| Compound | Space group | System | Theory | Remark | Result | measured |
|---|---|---|---|---|---|---|
| Mo10Ge3Si3 | Fmm2 | -3.6% uniaxial strain along [100], other dimensions held | PET-OMat-S (machine-learned potential) | - | strain energy per atom 24.43 meV per atom; uniaxial normal stress (compression negative) -15.09 GPa | - |
| VNbO4 | Cmmm | +0.5% isotropic strain within the (001) plane | PET-OMat-S (machine-learned potential) | - | strain energy per atom 0.528 meV per atom; half-trace of the in-plane stress tensor (compression negative) 1.434 GPa | - |
| PbGe | F-43m | +2.25% (110) biaxial strain, out-of-plane dimension fixed | WC | - | mean density of states in a window of roughly ±0.2 eV centred on EF 0.228 states/eV per atom; mean carrier speed at the Fermi energy 7.797 10⁵ m/s | - |
| FeCoPdCu | Pmmm | +3% (001) biaxial strain, out-of-plane dimension fixed | PBEsol | - | mean density of states in a window of roughly ±0.2 eV centred on EF 0.905 states/eV per atom; mean carrier speed at the Fermi energy 2.722 10⁵ m/s; spin polarization near the Fermi level -64.71 %; largest local magnetic moment (spin contribution) 2.991 μB; strain energy per atom 26.89 meV per atom; half-trace of the in-plane stress tensor (compression negative) 11.12 GPa | - |
| AuCu3-type ScGa3 | - | - | r2SCAN | - | mean density of states in a window of roughly ±0.2 eV centred on EF 0.397 states/eV per atom; mean carrier speed at the Fermi energy 7.135 10⁵ m/s; GH 42.02 GPa; E_VRH 107.6 GPa; single-crystal elastic constant C11 146.2 GPa; single-crystal elastic constant C12 49.67 GPa | - |
| potarite (PdHg) | - | +4.5% (001) biaxial strain, out-of-plane dimension fixed | PBE | without LO-TO splitting | maximum zone-center phonon frequency (no LO-TO splitting) 110 cm^-1 | - |
| C5Si7 | P3m1 | - | SevenNet-l3i5 (machine-learned potential) | - | E_form 0.40 eV atom⁻¹ | - |
| alpha-CTa2 | P-3m1 | - | MACE-MPA-0 (machine-learned potential) | without LO-TO splitting | maximum zone-center phonon frequency (no LO-TO splitting) 574 cm^-1 | - |
| nickel selenide | P4_2/mmc | - | PBEsol | - | ρ_calc 6.272 g/cm^3; mean NN distance 2.296 Å; a-axis length 3.503 Å; c 5.939 Å; mean Se-site bond distance (CN = 4) 2.296 Å | NiSe (phase not stated): density = 7.2 g/cm³ (300 K) |
| Ca2HfZrO6 | Fm-3m | - | SCAN | doubtful: it includes the strain energy of another functional's geometry | E_form -3.55 eV atom⁻¹ | - |
| PdNiSi2 | Pmn21 | +1% biaxial strain in the (100) plane | SCAN | - | mean density of states in a window of roughly ±0.2 eV centred on EF 0.267 states/eV per atom | - |
| Pd5NiGe3 | Amm2 | +2.4% uniaxial strain along [010] | PBEsol | - | first-shell Ge bond distance (max.) 2.775 Å; average transverse strain -1.082 % | - |
| Ti4WC5 | R-3m | +2% uniaxial strain parallel to [0001] | GFN1-xTB (tight binding) | - | volume 9.6 Å³/atom | - |
| Nb4AsP3 | Cc | ordered, space group Cc, 50% unlike pairs | LDA | doubtful: it includes the strain energy of another functional's geometry | energy difference ΔE with respect to the C2 ordered configuration -1.417 meV per atom | - |
| InGaTe2 | - | 2D sheet | PBEsol | doubtful | electron band mass 0.12 m_e | - |
| MgZnHf2O6 | R3 | -1.6% biaxial strain in the (0001) plane | PET-OMAD-S (machine-learned potential) | - | volume 11.2 Å³/atom | - |
| KAgBr2 | P-3m1 | - | HSE06@PBE | - | computed minimum vertical band gap 3.691 eV | - |
| fcc platinum | - | - | PBEsol | - | single-crystal elastic constant C44 95.37 GPa; νH 0.378; polycrystalline longitudinal sound velocity 4.327 km/s; shear sound speed (polycrystalline) 1.920 km/s; θD from elastic constants 260.9 K | C44 = 77 GPa (extrapolated to 0 K), Poisson's ratio = 0.38 (fcc, commercial purity), longitudinal speed of sound = 4.15 km/s, transverse speed of sound = 1690 m/s, or 1.69 km/s (fcc), Debye temperature = 240 K (fcc) |
| In4Ga2P5As | Pm | -2% isotropic strain within the (100) plane | PBE | - | volume 24.4 Å³/atom | - |
| W2Se3S | - | sheet, +3% uniaxial strain along a shortest lattice vector, other dimensions held | PBE | - | mean NN distance 2.484 Å; thickness between the outermost atoms 3.417 Å; minimum first-shell distance around W 2.411 Å; first-shell W bond distance (max.) 2.573 Å | - |
| HfCl4 | P2/c | -1% uniaxial strain along [001] | PBE+D3(BJ) | doubtful | harmonic mean of the directional hole effective masses 1.673 m_e | - |
| Hf4Zr3N7 | R-3m | +1.5% shear deformation between [0001] and [1-100] | PBEsol | - | mean density of states in a window of roughly ±0.4 eV centred on EF 0.303 states/eV per atom; strain energy per atom 1.700 meV per atom; τ 3.132 GPa | - |
| antimony selenide | Pnma | -1.5% uniaxial strain parallel to [010] | PBE+D3 | - | volume 28.1 Å³/atom | unstrained Sb2Se3 (Pnma): volume = 27.09 Å³/atom (diffraction) |
| ScCu3In2O6 | C2/m | uniaxial strain ∥ [010]: +1.5%, transverse dimensions constant | PBEsol+U | doubtful | harmonic mean of the directional hole effective masses 2.723 m_e | - |